We ran GLLB-SC on a 2D sheet of HfSSe (C2/m) (2 monolayers) and found that its computed band gap is 1.47 eV.
We ran DFT-PBE on a (110) film of FeAl (about 8 Å thick, with Ti for the outermost Al) and found that its computed band gap is 0.00 eV.
When MgCdInGa3O8 (R3m) is calculated with MS2, the computed band gap is 2.10 eV.
When MgCdSe$_2$ (Pmn2$_1$) is calculated with HSE06@PBE, the computed band gap is 2.28 eV.
As measured, GaSe (P63/mmc) has a band gap of 3.5 eV (film, doped, 1 layer, 77 K, scanning tunnelling spectroscopy). We ran hybrid DFT (HSE06) on a 2D sheet of 2H beta-GaSe (2 monolayers) and found that its computed band gap is 2.36 eV.
We ran DFT (r2SCAN) on VCoB$_2$ (100) (I-4m2) (slab thickness = 4.4 Å) and found that its computed band gap is 0.00 eV.
When the (110) surface of FeCo3 (Pmmm) (4.0 Å film) is calculated with DFT-PBE, the computed band gap is 0.00 eV.
As measured, PbTe (Fm-3m) has a band gap of 0.31 eV (cubic, 298 K). When B1 PbTe is calculated with HSE06@PBE, the computed band gap is 0.95 eV.
When a sheet of TiSnS4 (C2/m) (1 layer) is calculated with PBE+D3(BJ) (remark: doubtful: the gap is so narrow that the bands may be crossed or inverted), the computed band gap is 0.03 eV.
When Sr$_2$Pb$_2$As$_3$Cl$_3$ (Cm) is calculated with hybrid DFT (HSE06) (remark: doubtful: the gap is so narrow that the bands may be crossed or inverted), the computed band gap is 0.14 eV.
When bulk Si (diamond, Fd-3m) is measured, the band gap is 1.12 eV (300 K). We ran HSE06@PBE on Si (111) (H-capped slab of thickness 6.3 Å) and found that its computed band gap is 2.07 eV.
When TiNbC$_2$ (P4/mmm) is calculated with MS2, the computed band gap is 0.00 eV.